First-principles data

HSE06 run on TiCrN2 [Pm, monoclinic], at the lattice parameters of CrWN2 finished: maximum atom-resolved spin moment = 2.715 Bohr magnetons
HSE06 run on CrAlCa2F10 [P-1, triclinic], external pressure of 6 GPa finished: maximum atom-resolved spin moment = 2.852 Bohr magnetons
AM05 run on CrScNa2Se4 [P2/m, monoclinic], parallel (FM) spin order finished: maximum atom-resolved spin moment = 2.998 Bohr magnetons
PBEsol run on PdMnP [Pmmn, orthorhombic], parallel (FM) spin order finished: maximum atom-resolved spin moment = 1.806 Bohr magnetons, electronic DOS in a window of about ±0.4 eV centered on the Fermi energy = 0.520 states/eV per atom, degree of spin polarisation around E_F = -37.94 %
HSE06 run on ULi2Se3 [C2/m, monoclinic] finished: maximum atom-resolved spin moment = 1.996 Bohr magnetons
HSE06 run on Cu2ScO4 [I4_1/a, tetragonal] finished: maximum atom-resolved spin moment = 0.450 Bohr magnetons
HSE06 run on BaCrF6 [R-3m], spins ferromagnetic finished: maximum atom-resolved spin moment = 2.015 Bohr magnetons
mBEEF run on NiCa2N2 [I4/mmm, tetragonal], +1.2% [001]/[110] shear strain finished: maximum atom-resolved spin moment = 1.103 Bohr magnetons
r2SCAN+D3(BJ) run on C12H11Cl3CoN6 [P-1, triclinic], external pressure of 3 GPa finished: maximum atom-resolved spin moment = 2.445 Bohr magnetons
vdW-DF2 run on WMnPbO6 [P312, trigonal], uudd state finished: maximum atom-resolved spin moment = 2.611 Bohr magnetons, energy difference ΔE with respect to the FM-initialised solution = -6.444 meV per Mn atom
PBE+U run on NaLi4CrO4 [Pmmn] finished: maximum atom-resolved spin moment = 2.840 Bohr magnetons
r2SCAN+rVV10 run on MnTa2S2Se4 [P3m1, trigonal] finished: maximum atom-resolved spin moment = 3.533 Bohr magnetons
BEEF-vdW run on L12-ordered Pt3Co, uniaxially strained by +0.75% along [110] finished: maximum atom-resolved spin moment = 2.044 Bohr magnetons, σ_uniaxial (tensile > 0) = 1.659 GPa; vs measured: unstrained Pt3Co (Cu3Au type, Pm-3m): ordered moment = 1.64 μB (for Co, atomically ordered)
r²SCAN run on GaFeO4 [I4_1md, tetragonal] finished: maximum atom-resolved spin moment = 2.294 Bohr magnetons
r²SCAN run on CdCrO6I [P-31c, trigonal], FM state finished: maximum atom-resolved spin moment = 2.804 Bohr magnetons
PBEsol run on neodymium zirconate [C2/m, monoclinic], at the lattice parameters of Gd2Zr2O7 finished: maximum atom-resolved spin moment = 2.809 Bohr magnetons; vs measured: unstrained Nd2Zr2O7 (cubic pyrochlore, Fd-3m): ordered moment = 0.8 μB (for Nd, powder neutron diffraction)
PBE+U run on Ruddlesden-Popper Mn2Sr3O7 finished: maximum atom-resolved spin moment = 3.000 Bohr magnetons
HISS run on Cr4AgHgSe8 [F-43m], spins tetrahedral finished: maximum atom-resolved spin moment = 2.925 Bohr magnetons, ΔE relative to the FM-initialised state = 73.52 meV per Cr atom
TM run on MnNiSb2O8 [Cmmm, orthorhombic] finished: maximum atom-resolved spin moment = 2.742 Bohr magnetons
r2SCAN+D3(BJ) run on PuBr3-type neodymium bromide finished: maximum atom-resolved spin moment = 2.728 Bohr magnetons
HSE06 run on SbNiF6 [R-3, rhombohedral], external pressure of 4.5 GPa finished: maximum atom-resolved spin moment = 1.738 Bohr magnetons
TASK run on β-MnO2 [P42/mnm] finished: maximum atom-resolved spin moment = 2.949 Bohr magnetons; vs measured: ordered moment = 2.34 μB (rutile, for Mn, neutron scattering)
HSE06 run on MoCs2I3Br3 [P-3m1, trigonal], +2% equibiaxial strain in (0001), other strain components zero finished: maximum atom-resolved spin moment = 1.808 Bohr magnetons
vdW-DF-cx run on CrSO4 [C2/c, monoclinic] finished: maximum atom-resolved spin moment = 3.739 Bohr magnetons